{"compound": "RuPt2", "space_group": "I4/mmm", "method": "PBEsol", "mean atomic volume [Å^3/atom]": 14.5}
{"compound": "monoclinic Cd4ZnSeTe4", "space_group": "#8", "method": "PBEsol", "mean atomic volume [Å^3/atom]": 31.5}
{"compound": "monoclinic intermetallic Hf2Co4Ga3", "space_group": "#12", "method": "PET-OMat-S (machine-learned potential)", "mean atomic volume [Å^3/atom]": 14.2}
{"compound": "monoclinic strontium lead copper oxide SrPbCuO3", "space_group": "#15", "method": "PBEsol", "mean atomic volume [Å^3/atom]": 14.5}
{"compound": "rhombohedral CdZn4S2Te3", "space_group": "#160", "method": "HSE06", "mean atomic volume [Å^3/atom]": 26.4}
{"compound": "fcc Co", "method": "MEAM (force field)", "mean atomic volume [Å^3/atom]": 11.1, "measured": "volume = 11.13 Å³/atom (diffraction)"}
{"compound": "rhombohedral ordered Mg0.4Cd0.6Te", "space_group": "#160", "method": "PBEsol", "mean atomic volume [Å^3/atom]": 33.9}
{"compound": "VPtS4", "space_group": "C2/m", "method": "r²SCAN+rVV10", "mean atomic volume [Å^3/atom]": 18.4}
{"compound": "Cd6ZnHg3Se2Te8", "space_group": "Pm", "method": "PBEsol", "mean atomic volume [Å^3/atom]": 32.4}
{"compound": "orthorhombic lanthanum indium sulfide LaIn2S4", "space_group": "#65", "method": "PET-OMAD-S (machine-learned potential)", "mean atomic volume [Å^3/atom]": 23.5}
{"compound": "monoclinic Sb2AsSe2", "space_group": "#12", "method": "r²SCAN+D3(BJ)", "mean atomic volume [Å^3/atom]": 26.4}
{"compound": "tetragonal ordered Cd0.8Zn0.2Te", "space_group": "#82", "method": "Stillinger-Weber (force field)", "mean atomic volume [Å^3/atom]": 32.8}
{"compound": "monoclinic sodium lutetium arsenide Na3LuAs2", "space_group": "#12", "method": "PET-OMAD-S (machine-learned potential)", "mean atomic volume [Å^3/atom]": 21.6}
{"compound": "cubic cesium niobium iodide Cs2NbI6", "space_group": "#225", "method": "LDA", "mean atomic volume [Å^3/atom]": 37.9}
{"compound": "tetragonal strontium magnesium indium germanide SrMg2InGe", "space_group": "#107", "method": "PET-OMat-S (machine-learned potential)", "mean atomic volume [Å^3/atom]": 26.1}
{"compound": "monoclinic intermetallic Au5Ga2Pb2", "space_group": "#12", "method": "PBEsol", "mean atomic volume [Å^3/atom]": 20.7}
{"compound": "tetragonal intermetallic CaNb2Ir2", "space_group": "#139", "method": "BEEF-vdW", "mean atomic volume [Å^3/atom]": 21.0}
{"compound": "orthorhombic Cs2NiPo2", "space_group": "#71", "method": "r²SCAN+rVV10", "mean atomic volume [Å^3/atom]": 38.7}
{"compound": "La4PtSeTe2", "space_group": "Imma", "method": "PBEsol", "mean atomic volume [Å^3/atom]": 30.1}
{"compound": "HfAu5", "space_group": "Cmmm", "method": "r²SCAN+D3(BJ)", "mean atomic volume [Å^3/atom]": 17.7}
{"compound": "orthorhombic ordered Ta0.25Nb0.75Pd2", "space_group": "#71", "method": "r²SCAN", "mean atomic volume [Å^3/atom]": 15.9}
{"compound": "orthorhombic intermetallic Mn2FePtNi4", "space_group": "#65", "method": "r²SCAN", "mean atomic volume [Å^3/atom]": 12.2}
{"compound": "trigonal intermetallic ZrTa3W8", "space_group": "#156", "method": "PET-OMat-S (machine-learned potential)", "mean atomic volume [Å^3/atom]": 17.8}
{"compound": "orthorhombic indium aluminum nitride In4Al3N7", "space_group": "#44", "method": "PBEsol", "mean atomic volume [Å^3/atom]": 13.1}
{"compound": "monoclinic SrCaSi2N2", "space_group": "#11", "method": "PBEsol", "mean atomic volume [Å^3/atom]": 16.2}
{"compound": "orthorhombic niobium palladium platinum germanide Nb2PdPtGe2", "space_group": "#26", "method": "HSEsol", "mean atomic volume [Å^3/atom]": 15.4}
{"compound": "monoclinic cesium sodium zinc sulfide CsNaZnS2", "space_group": "#15", "method": "r²SCAN", "mean atomic volume [Å^3/atom]": 26.2}
{"compound": "Li2AlGaSeTe3", "space_group": "P1", "method": "MACE-MPA-0+D3(BJ) (machine-learned potential)", "mean atomic volume [Å^3/atom]": 27.1}
{"compound": "monoclinic ordered PtS0.5Se1.5", "space_group": "#6", "method": "r²SCAN+rVV10", "mean atomic volume [Å^3/atom]": 20.7}
{"compound": "monoclinic Al3BAs2P2", "space_group": "#8", "method": "GFN1-xTB (tight binding)", "mean atomic volume [Å^3/atom]": 19.1}
{"compound": "orthorhombic La4Ti2N4TeS3", "space_group": "#38", "method": "PBEsol", "mean atomic volume [Å^3/atom]": 18.1}
{"compound": "rhombohedral magnesium hafnium nitride MgHfN2", "space_group": "#166", "method": "PBEsol", "mean atomic volume [Å^3/atom]": 11.0}